Simulation summary

According to RPA, YNiAl (P-62m) (single point on the r2SCAN geometry) has an E_coh of 4.54 eV atom⁻¹.
According to revPBE, Cu3SbSe4 (I-42m) has a G (polycrystalline average) of 19.8 GPa, a Young's modulus of a randomly oriented polycrystal of 52.8 GPa, an isotropic Poisson ratio ν of 0.333, an elastic constant C11 of 70.5 GPa, an elastic constant C12 of 44.0 GPa and an elastic constant C13 of 43.8 GPa. Experimentally, it has a shear modulus of 19 GPa (298 K), a Young's modulus of 53 GPa (298 K) and a Poisson's ratio of 0.3 (polycrystal, 96.6% dense, 295 K, from measured sound velocities).
According to optB86b-vdW, ErPO4 (I41/amd) (remark: without LO-TO splitting) has an ω_max(Γ) of 1033 cm⁻¹. Experimentally, it has a highest zone-centre phonon of 1058 cm⁻¹ (295 K, micro-Raman).
At the vdW-DF-cx level, rhombohedral CsGeBr3 (R3m) shows a V/N of 34.2 Å3/atom.
At the PBE0 level, Ca4PrO(BO3)3 (Cm) (remark: 4f levels left out) shows a calculated electronic band gap of 6.78 eV.
According to GGA-PBE, double perovskite barium zinc tungstate has a cell parameter a of 8.200 Å. When it is measured, a = 8.118 Å (powder XRD).
At the LDA level, chalcopyrite cadmium germanium arsenide (I-42d) shows a bulk modulus B0 of 66 GPa. Experiment gives it a bulk modulus of 70 GPa.
According to BLYP, NiSO4·H2O (C2/c) has a V/N of 10.3 Å3/atom. In experiments on it, the volume is 9.49 Å³/atom (113 K, diffraction).
At the r²SCAN level, WOCl4 (I4) shows an E_f of -1.39 eV atom⁻¹. In experiments on it, the formation enthalpy is -671.1 kJ/mol (tetragonal, 298 K).
At the revPBE level, karrooite (magnesium dititanate) (Cmcm) shows a V/N of 11.9 Å3/atom. Measurements on it find a volume of 11.37 Å³/atom (diffraction).
At the r2SCAN with spin-orbit coupling, by independent particles and with the shift to HSE06's gap, at long wavelengths level, CsCl-type CsI (Pm-3m) (on the r2SCAN+rVV10 structure) shows a refractive index of 1.84 and a birefringence δ of 0.000. Experimentally, CsI (Pm-3m) has a refractive index of 1.79 (emission peak 550 nm).
According to DD-r2SCANH with spin-orbit coupling, Pb3Bi(PO4)3 (Cc) (on the r2SCAN structure) has a calculated minimum direct band gap of 5.42 eV.